When Li2VSiO5 [P4/nmm] is calculated with DFT (PBEsol), the volume is 9.9 Å³/atom. In the lab, it shows a volume of 9.98 Å³/atom (293 K, diffraction).